{"formula": "lutetium borate", "sg": "Pmmn, no. 59", "xc": "PET-OMAD-S (machine-learned potential)", "volume [Å³/atom]": 11.8, "experimental value": "LuBO3 (R-3c): volume 11.31 Å³/atom (diffraction)"}
{"formula": "CaLaCdCu", "sg": "F-43m", "xc": "vdW-DF-C09", "density of states within about 0.2 eV of the Fermi level [states/eV per atom]": 0.717, "mean Fermi velocity [10⁵ m/s]": 3.942}
{"formula": "alumina", "sg": "Cmc21, no. 36", "case": "+1% biaxial strain in the (001) plane", "xc": "DFT (r2SCAN)", "lattice constant a [Å]": 9.773, "lattice constant b [Å]": 5.565, "lattice constant c [Å]": 4.900, "density [g/cm³]": 2.542, "mean distance to the nearest neighbour [Å]": 1.728, "shortest distance from O to its first shell of neighbours [Å]": 1.688, "experimental value": "unstrained Al2O3 (α (corundum), R-3c): density 3.97 g/cm³ (298 K)"}
{"formula": "Al3B2P3Sb2", "sg": "R3m, no. 160", "xc": "BLYP", "remark": "doubtful: it includes the strain energy of another functional's geometry", "energy of formation [eV/atom]": -0.17}
{"formula": "TiNbFe", "sg": "Imma, no. 74", "xc": "hybrid DFT (HSE06)", "elastic Debye temperature [K]": 436.6}
{"formula": "Ba2SF2", "sg": "P-3m1, no. 164", "xc": "TASK", "remark": "doubtful", "hole mass (harmonic mean over directions) [m_e]": 3.115}
{"formula": "cubic BaF2", "sg": "Fm-3m", "case": "started as C2/m", "xc": "DFT (LDA)", "volume [Å³/atom]": 18.6, "experimental value": "volume 19.86 Å³/atom (diffraction)"}
{"formula": "MgNiZn", "sg": "Imma", "xc": "PBEsol+DMFT", "largest lasting moment of a d shell in the paramagnet [μB]": 0.045, "largest instantaneous moment of a d shell [μB]": 0.891, "mass enhancement of the quasiparticles": 1.163}
{"formula": "TiNbVBi", "sg": "I4/mmm", "xc": "r²SCAN+SOC", "volume [Å³/atom]": 18.1}
{"formula": "Ni2ZrTiO6", "sg": "R3", "xc": "PET-OMat-S (machine-learned potential)", "bulk modulus [GPa]": 160}
{"formula": "RbLi2SbBr6", "sg": "R-3, no. 148", "case": "-1.6% biaxial strain in the (0001) plane", "xc": "vdW-DF-cx", "volume [Å³/atom]": 31.7}
{"formula": "Sr3SSe2", "sg": "P-3m1, no. 164", "case": "+0.5% uniaxial strain along [1-100]", "xc": "hybrid DFT (HSE06)", "volume [Å³/atom]": 29.7}